Calculated properties

formula, space group, theory, result, experimental value
ZrO2, "C2/m, No. 12", DFT-HSE06, calculated smallest direct gap 6.167 eV, "ZrO2 (monoclinic, P21/c): smallest direct gap = 5.3 eV (electron energy loss spectroscopy)"
Mg2In, Immm, PET-OMat-S (machine-learned potential), bulk modulus 39 GPa, -